Calculated properties

Compound; Symmetry; Functional; K0 [GPa]; experiment
MnCoAl₂; P4/mmm, tetragonal; r²SCAN; 119; -
FeTiO₃; Cc, monoclinic; r2SCAN+U; 180; FeTiO3 (R-3): bulk modulus 181 GPa (powder, synchrotron X-ray diffraction in a multi-anvil press)
KYMo₂O₈; Pbcn, orthorhombic; r2SCAN+rVV10; 40; -
VCo₄Be₂₀Al₅; I4̄, tetragonal; r²SCAN; 153; -
Zr3TiN4; R-3m; r²SCAN; 266; -
Li2Be2MnAl2O7; P3m1; r2SCAN+U; 159; -
MnIr₂; P3̄m1, trigonal; r²SCAN; 268; -
MgCo2Be8Si; R3m; r²SCAN; 149; -
TiCo₈; I4/mmm, tetragonal; r²SCAN; 195; -
TiW₂Co; Fm3̄m, cubic; GGA-PBEsol; 240; -
Li₄Pb₃Ni₃Nb₂O₁₆; C2/m, monoclinic; r2SCAN+U; 121; -
Li₃Be₂As₂Cl; I4/mmm, tetragonal; r²SCAN; 45; -
ScZr5O9Se2F; Pmm2; r²SCAN; 79; -
AgZn₂InSe₄; I4̄2m, tetragonal; r2SCAN+rVV10; 61; -
Mn₃N; Amm2, orthorhombic; r²SCAN; 102; -
Na₂AgCr₂O₈; P2₁/c, monoclinic; r2SCAN+U; 25; -